First-principles data

## AsGa$_{2}$Ge$_{2}$Te [P$\bar{3}$m1]
r2SCAN results
ΔH$_{f}$: -0.26 eV atom⁻¹

## Ba$_{3}$O$_{16}$Rb$_{5}$Sb$_{3}$W [P1]
r2SCAN results
compression modulus: 40 GPa

## Pt2CuB [Immm]
r2SCAN results
ΔH$_{f}$: -0.25 eV atom⁻¹

## Y2Os3BeSi4 [P-4m2]
r2SCAN results
net magnetic moment μ: 0.00 μB per atom

## FNPa [R$\bar{3}$m], neutral N-site vacancy (V$_{\mathrm{N}}$), N-rich limit
r2SCAN results
formation energy: 4.65 eV

## Cu$_{2}$S$_{3}$SeSnZn [P1]
r2SCAN results
compression modulus: 74 GPa

## Al3RhO6 [R3]
r2SCAN results
compression modulus: 251 GPa

## Ba2NiPd2PtTl2In2 [Pm]
r2SCAN results
net magnetic moment μ: 0.00 μB per atom

## Sc-Mg compound ScMg$_{2}$ [P4/nmm]
r2SCAN results
compression modulus: 45 GPa

## Th3Ni8Ge8 [I4/mmm], (001) surface, no spin
r2SCAN results
surface energy per unit area: 0.95 J m-2

## Th$_{3}$Ni$_{3}$Sb$_{4}$ (thorium nickel antimonide) [I$\bar{4}$3d], elements: metals
r2SCAN results
lowest E$_{f}$ (antisite pair): 6.20 eV

## W$_{3}$Mo$_{2}$O$_{15}$ (tungsten molybdenum oxide) [Cc]
r²SCAN+rVV10 results
volume: 12.8 Å³ per atom

## Tb$_{5}$Ag$_{2}$Sb (terbium silver antimonide) [Pna2$_{1}$]
r²SCAN+rVV10 results
compression modulus: 47 GPa

## BaSrSF2 [P3m1]
an estimate of Ce³⁺'s light (r²SCAN+U ΔSCF and a learned potential's force constants, scaled to measurement) results
estimated Ce³⁺ 5d→4f emission energy: 3.21 eV

## ScHf4C4N [I4/mmm]
r2SCAN results
compression modulus: 238 GPa

## BaBeGeO$_{4}$ [P2$_{1}$/c]
r2SCAN results
ΔH$_{f}$: -2.62 eV atom⁻¹

## GaAlAs$_{2}$ (gallium aluminum arsenide) [Pna2$_{1}$], carriers: holes
HSE06 with spin-orbit coupling where it matters, at 300 K results
m*$_{DOS}$,h (HSE06): 0.44 m₀

## KNb$_{3}$Ru$_{8}$Sn$_{5}$Sr$_{2}$ [P4/mmm]
r2SCAN results
net magnetic moment μ: 0.00 μB per atom

## BeCa$_{16}$La$_{7}$O$_{48}$Sb$_{8}$ [P1]
r²SCANh results
volume: 13.7 Å³ per atom

## Ti5Ge4 [Pnma], (021) surface
PBEsol results
surface energy per unit area: 1.99 J m-2

## PtTi$_{9}$O$_{20}$ (platinum titanium oxide) [Cmmm]
r2SCAN results
density ρ: 5.00 g/cc
E$_{hull}$ (compound itself excluded from the hull): 17 meV per atom
cohesive energy E$_{c}$: 6.53 eV atom⁻¹

## Ti5Re24 [I-43m], no spin
r2SCAN results
ΔH$_{f}$: -0.26 eV atom⁻¹

## Ga$_{6}$SeTe$_{5}$ [P$\bar{6}$2m]
r²SCAN+rVV10 results
ΔH$_{f}$: -0.45 eV atom⁻¹

## Sr-Fe-Ni compound SrFe$_{2}$Ni$_{3}$ [P6/mmm]
r2SCAN results
density ρ: 6.94 g/cc
E$_{hull}$ (compound itself excluded from the hull): 110 meV per atom
cohesive energy E$_{c}$: 4.17 eV atom⁻¹
electronic DOS g(E$_{F}$): 0.35 per eV per atom

## LaNiB (lanthanum nickel boride) [P4/nmm], (001) slab
r2SCAN results
work function Φ: 3.22 eV

## Zr$_{4}$MoGe$_{3}$ (zirconium molybdenum germanide) [I4/mcm], (211) slab
LDA results
work function Φ: 3.57 eV

## NaAl$_{7}$Ge (sodium aluminum germanide) [P4/nmm]
r²SCAN+rVV10 results
net magnetic moment μ: 0.00 μB per atom

## Ti$_{7}$MoN$_{8}$ (titanium molybdenum nitride) [Cmmm]
r2SCAN results
ΔH$_{f}$: -1.74 eV atom⁻¹

## Sc-Fe-Ir compound Sc$_{2}$Fe$_{3}$Ir [R$\bar{3}$m], (10$\bar{1}$1) slab
r2SCAN results
r²SCAN adsorption energy of O: -2.14 eV
r²SCAN adsorption energy of N: -1.42 eV
difference in adsorption energies (N minus O) at the r²SCAN level: 0.72 eV

## Cu3Ga4Al7O18 [C2/m]
r2SCAN results
remark: or more
hole effective mass in the heaviest direction: 50 m₀

## AlCaGeLaN$_{4}$ [P2$_{1}$]
an estimate of Ce³⁺'s light (PBEsol ΔSCF and a learned potential's force constants, scaled to measurement) results
estimated Ce³⁺ 5d→4f emission energy: 2.19 eV

## KMg$_{4}$P$_{3}$ (potassium magnesium phosphide) [Cmcm], (010) slab
r2SCAN results
valence band maximum below the vacuum level: 3.73 eV